Simulation summary

Crystal; Symmetry; Case; Functional; Calculated bandgap [eV]; lab value
Al4 As1 P1 Sb2; Pm; -; MS2; 1.0; -
ordered Na0.5Li0.5O; P63/mmc; -; HSEsol; 4.3; -
rock salt AgCl; Fm-3m; -; GW (G₀W₀@PBE); 2.1; band gap 3.25 eV (4.2 K, optical absorption)
Bi1 Ge2 Li1 O6; P4/mmm; at 3 GPa; PBE+D3(BJ); 0.5; -
Ge1 Si10 Sn1; Cm; +2.4% biaxial strain in the (001) plane; PBE0@PBE; 1.5; -
Ni1 Si1 V1; F-43m; +4.5% biaxial strain in the (111) plane; DFT (PBE); 0.0; -
Mo1 Se2; -; two-dimensional crystal; hybrid DFT (HSE06); 1.9; -
Mg4Se3Te; Cm; -; HSEsol; 2.8; -
Bi2 Sn1 Te4; -; two-dimensional crystal; DFT (PBEsol); 0.7; -
O3 Pb1 Zr1; Amm2; +1.5% uniaxial strain along [010], other dimensions held; HSE06@PBE; 3.6; -
GaAl3N4; P3m1; -; GW (G₀W₀@PBE); 4.8; GaAl3N4 (alloy, P63mc): band gap 5.2 eV (film, doped, 295 K, photoluminescence)
Bi2 Sb2 Se1 Te5; -; two-dimensional crystal; DFT (PBE); 0.7; -
Al1 N3 Ti4; P63/mmc; +3% biaxial strain in the (0001) plane, other dimensions held; DFT (PBEsol); 0.0; unstrained Al1 N3 Ti4 (P63/mmc): band gap 0 eV (a metal, no gap)
RbLaF4; R-3m; -0.8% biaxial strain in the (0001) plane; DFT-LDA; 6.6; -
As1 Ga2 N3; R3; -; DFT (PBEsol); 0.0; -
As2 Cl2 Pt1 Zr1; P2/m; at 6 GPa; DFT (PBE); 0.0; -